| Crystal | Space group | Case | Functional | Remark | Computed band gap [eV] | measured |
|---|---|---|---|---|---|---|
| RhPd5 | P4/mmm | (110) surface, 3.9 Å film | HSE | - | 0.00 | - |
| CdGaSbSe | R3m | - | HISS+SOC | - | 0.98 | - |
| ordered AlP0.6Sb0.4 | Imm2 | - | HISS | - | 1.65 | - |
| ZnFe8 | I4/mmm | (110) facet, 11.9 Å thick layer | HISS | - | 0.00 | - |
| SnInPd4Ca2 | - | (10-10)-oriented slab, ~8 Å thick | HSE12s | - | 0.00 | - |
| Cu2BaSe2 | P-3m1 | (11-20) facet, 10.4 Å thick layer | HSE | - | 1.81 | Cu2BaSe2 (Pnma): optical gap = 1.8 eV (roughly, at room temperature, by optical transmission and diffuse reflectance, on a polycrystal) |
| InZn3Ca2 | Cm | (010) facet, 9.1 Å thick layer | GGA-PBEsol | - | 0.00 | - |
| Mo3CAs | Cmcm | - | HSE | - | 0.00 | - |
| LaSbO4 | C2/c | (001) surface, 8.2 Å film | HSE | - | 3.80 | - |
| Ga5Co6Hf | Cmmm | - | HISS | - | 0.00 | - |
| Sn2CaRb2Se4 | C2/m | (010) facet, 8.3 Å thick layer | HSE12 | - | 1.96 | - |
| SnFe3Ge | - | (10-11)-oriented slab, approximately 8 Å thick, indexed in the ordered unit cell, with Ru on the outermost Fe sites | BLYP | - | 0.00 | - |
| ordered Hf0.8Zr0.2Se1.6Te0.4 | Cm | ultrathin sheet, 2 layers thick | HSE03 | - | 0.30 | - |
| PbO2 | - | (010) film, about 15 Å thick | r²SCAN | - | 0.38 | - |
| Au3Pd4Ti4 | I4/mmm | (001) facet, 15.7 Å thick layer | r²SCAN | - | 0.00 | - |
| Fe5Si | P2/m | - | PBEsol+DMFT | - | 0.00 | - |
| AlGa2Mg3 | Ibam | (010) facet, 21.3 Å thick layer | HSE | - | 0.00 | - |
| HfNbWC3 | P3m1 | (11-20) surface, 7.9 Å film | HSE | - | 0.00 | - |
| VO2(R) | - | (100) facet, 11.3 Å thick layer | r2SCAN+rVV10 | - | 0.00 | bulk VO2 (monoclinic, P21/c): optical gap = 0.62 eV (semiconducting phase, just below the 340 K transition, optical measurements) |
| GaAgTe2 | P21/c | (100) facet, 7.6 Å thick layer | GGA-PBEsol | - | 1.29 | bulk GaAgTe2 (I-42d): band gap = 1.32 eV |
| Ca5SrO6 | C2/m | - | r2SCAN+D3(BJ)-ATM | - | 4.11 | - |
| Cu2Ni2Ru | R-3m | - | HSE | - | 0.00 | - |
| CuAsF5 | C2/c | ultrathin sheet, 1-layer | LDA | not the ground state; doubtful: the k-points may have missed a band edge, or a crossing of bands | 0.45 | - |
| Zn2CdTe3 | Cmc21 | (100) surface, 19.7 Å film | HSE | - | 2.29 | - |
| PtSrAs | - | (11-20)-oriented slab, approximately 11 Å thick, indexed in the ordered unit cell, with Ca on the outermost Sr sites | HISS+SOC | - | 0.00 | - |
| Pd2FeSe2 | Ibam | - | HSE | - | 0.00 | - |
| Ni2Y3Si2 | Immm | (100) facet, 4.0 Å thick layer | HSE | - | 0.00 | - |
| Ta2Se3 | P21/m | (110) facet, 5.9 Å thick layer | LDA | doubtful: the gap is so narrow that the bands may be crossed or inverted | 0.08 | - |
| ordered Hg0.5Zn0.5S0.75Se0.25 | Cm | (010) facet, 8.0 Å thick layer | HSE | - | 2.37 | - |
| TaRhP | Pnma | (010) surface, 7.5 Å film | HSE | - | 0.00 | bulk TaRhP (C37 (Co2Si type), Pnma): band gap = 0 eV (a metal, no gap) |
| CoTi5 | P63/mmc | (10-10) facet, 9.4 Å thick layer | WC | - | 0.00 | - |
| Mo4Rh5Zn | P4/mmm | - | HSE | - | 0.00 | - |